DFT results

MnMoO₄ (P2/c, no. 13), neutral vacancy on the Mo sublattice (V_Mo), 24-atom supercell, elemental reference states
functional: r2SCAN+rVV10
remark: not the ground state; doubtful: it includes the strain energy of another functional's geometry
formation energy: 4.4 eV

CoSe (P6₃/mmc, no. 194), (101̄0)-oriented surface, 12.3 Å slab
functional: GGA-PBEsol
density of states within about 0.2 eV of the Fermi energy: 0.860 states/eV per atom

SrHfBi₆ (P4/mmm, no. 123)
functional: DFT-LDA
E_f: -0.2 eV per atom

Y2AlIn5 (I4/mmm)
functional: GGA-PBEsol
remark: doubtful: it includes the strain energy of another functional's geometry
YAl₃–YIn₃ mixing energy (Pm3̄m endmembers as reference): 24.65 meV atom⁻¹

NbWGe₂Si₂ (Cm, no. 8), (010)-oriented surface, 9.8 Å slab
functional: rev-vdW-DF2
density of states within about 0.2 eV of the Fermi energy: 0.506 states/eV per atom

orthorhombic WP, (001)-oriented surface, 9.3 Å slab
functional: GGA-PBE
computed bandgap energy: 0.0 eV
experiment: bulk WP (B31, Pnma): band gap = 0 eV (a metal, no gap)

MgZn₃Cl₈ (P1, no. 1)
functional: GGA-PBEsol
m_e*: 0.46 m0

B1 YBi
functional: GGA-PBE
lattice constant a: 6.331 Å
density: 7.796 g/cm3
mean nearest-neighbour distance: 3.166 Å
shortest interatomic contact: 3.166 Å
experiment: a = 6.261 Å